PET-OMat-S (machine-learned potential) predicts that Ir4Ni in R-3m (remark: without LO-TO splitting) has a top optical phonon of 252 cm-1.
DFT-LDA gives BaSrZnWO6 in F-43m (remark: without LO-TO splitting) a top optical phonon of 864 cm-1.
PET-OMat-S (machine-learned potential) gives Co3InN in Pm-3m (on the lattice of Co3PdN) (remark: without LO-TO splitting) a top optical phonon of 552 cm-1.
DFT (PBEsol) gives W2TiC3 in I4/mmm (remark: without LO-TO splitting) a top optical phonon of 742 cm-1.
DFT (PBEsol) predicts that YCd2SbO6 in R3 (on the lattice of YCd2BiO6) (remark: without LO-TO splitting) has a top optical phonon of 637 cm-1.
PET-OMAD-S (machine-learned potential) gives CdZn6O7 in R3m (remark: without LO-TO splitting) a top optical phonon of 580 cm-1.
DFT (PBEsol) gives RhPt2Sn2 in P-3m1 (on the lattice of RhPt2Ga2) (remark: without LO-TO splitting) a top optical phonon of 272 cm-1.
CHGNet 0.3.0 (machine-learned potential) predicts that Zn2Cd4SeTe5 in P3m1 (-3% biaxial strain in the (0001) plane) (remark: without LO-TO splitting) has a top optical phonon of 163 cm-1.
HSE06 hybrid DFT predicts that TiPtCuIn in F-43m (remark: without LO-TO splitting) has a top optical phonon of 207 cm-1.
DFT (PBEsol) gives Na2PbSnCl6 in R3 (remark: without LO-TO splitting) a top optical phonon of 226 cm-1.
DFT (PBEsol) gives cobalt antimony sulfide in Pmn2_1 (on the lattice of CoAsS) (remark: without LO-TO splitting) a top optical phonon of 473 cm-1.
DFT-LDA gives zinc-blende indium phosphide (+5.4% shear strain between [001] and [110]) (remark: without LO-TO splitting) a top optical phonon of 307 cm-1. Measurements on unstrained InP (zinc blende, F-43m) find a highest zone-centre phonon of 305 cm⁻¹ (single crystal, 300 K, Raman scattering).